Computed values

With PET-MAD-S 1.6 (machine-learned potential), we obtain for Pb2STe in P4/mmm, No. 123 a V/N of 31.1 Å³ per atom. With r2SCAN, we obtain for In2NP in P-6m2 a theoretical band gap of 0.00 eV. With RPBE, we obtain for SiSn in Pm-3m, No. 221 (remark: doubtful) an average DOS within approximately ±0.2 eV of the Fermi level of 0.534 states/eV per atom. With r2SCAN, we obtain for GaBP2 in P-4m2 an isotropic aggregate VS of 4.784 km s⁻¹ and a θD^el of 627.0 K. With r2SCAN, we obtain for IrCoGeSi in P21, No. 4 a length of lattice vector a of 4.592 Å, a lattice parameter b of 4.723 Å, a unit-cell edge length c of 4.757 Å, a ρ_calc of 11.33 g/cc, a mean nearest-neighbour distance of 2.321 Å and a conventional unit cell angle β of 91.25 °. Calculations on HfZr3O8 in C2/m with WC (remark: doubtful: it includes the strain energy of another functional's geometry) yield a heat of formation of -3.61 eV per atom. Calculations on La2TiGaO6 in P4/mmm, No. 123 with PBEsol+U (remark: doubtful) yield a spin polarization P close to the Fermi level of 67.09 %. With PET-OMat-S (machine-learned potential), we obtain for YHg in Pm-3m, No. 221 a polycrystalline longitudinal sound velocity of 3.239 km s⁻¹, an isotropic aggregate VS of 1.679 km s⁻¹ and a θD^el of 189.2 K. Calculations on Li5Ni9P7 in P-6, No. 174 with PBE yield a magnetic moment of 0.00 Bohr magnetons per atom. With r2SCAN, we obtain for SrAl2ZrO6 in I-42m, No. 121 a heat of formation of -3.30 eV per atom. With PBE, we obtain for Ni4FePt3 in I4/mmm, No. 139 (remark: doubtful: it includes the strain energy of another functional's geometry) a heat of formation of -0.11 eV per atom. Calculations on MgVAsO6 in Cm, No. 8 with PET-OMAD-S (machine-learned potential) yield a V/N of 12.6 Å³ per atom. With PBE, we obtain for Sc2Ti2O7 in Fd-3m, No. 227 a theoretical band gap of 2.34 eV. With PBE, we obtain for TaCo6Ge6 in P6/mmm, No. 191 an average DOS within approximately ±0.4 eV of the Fermi level of 0.771 states/eV per atom. Calculations on titanium dioxide(B) in C2/m, No. 12 with SevenNet-0 (machine-learned potential) yield a heat of formation of -3.10 eV per atom. When TiO2 (rutile, P42/mnm) is measured, the formation enthalpy is -944 kJ/mol (298 K). With revTPSS, we obtain for Ag3In4 in I4/mmm, No. 139 (remark: doubtful: it includes the strain energy of another functional's geometry) a heat of formation of 0.00 eV per atom. Calculations on CaMnO3 in I4/mcm with PBE yield a largest local spin magnetic moment μ_spin of 2.541 μ_B. Measurements on CaMnO3 (Pnma) find an ordered moment of 2.6 μB (for Mn). With PBE, we obtain for EuCo2Al9 in P6/mmm, No. 191 (uniaxially strained by +4.5% along [1-100], zero transverse strain) a mean nearest-neighbour distance of 2.539 Å, a shortest bond length from Eu to its first coordination sphere of 3.521 Å and a longest Eu–neighbour distance in the first coordination sphere of 4.072 Å. With PBEsol, we obtain for YVAs2 in P4/mmm, No. 123 (under biaxial strain of -1.5% in the (001) plane) a magnetic moment of 0.00 Bohr magnetons per atom. Calculations on HfO2 in C2/m (+1.6% biaxial strain in the (100) plane, other dimensions held) with PET-OMAD-S (machine-learned potential) yield a strain energy of 9.141 meV per atom and an average in-plane stress (tensile positive) of 6.176 GPa. With MACE-MPA-0 (machine-learned potential), we obtain for BaHfTi2O7 in Imma, No. 74 (pressurized to 8 GPa) a V/N of 12.1 Å³ per atom. With r2SCAN, we obtain for copper a K0 of 161 GPa. In experiments on it, the bulk modulus is 137 GPa (fcc). Calculations on ZrIr4In in F-43m, No. 216 with PBE (remark: doubtful: it includes the strain energy of another functional's geometry) yield a heat of formation of -0.26 eV per atom. Calculations on ZrTiO4 in P21/m with PBE yield a CBM effective mass of 1.28 m₀.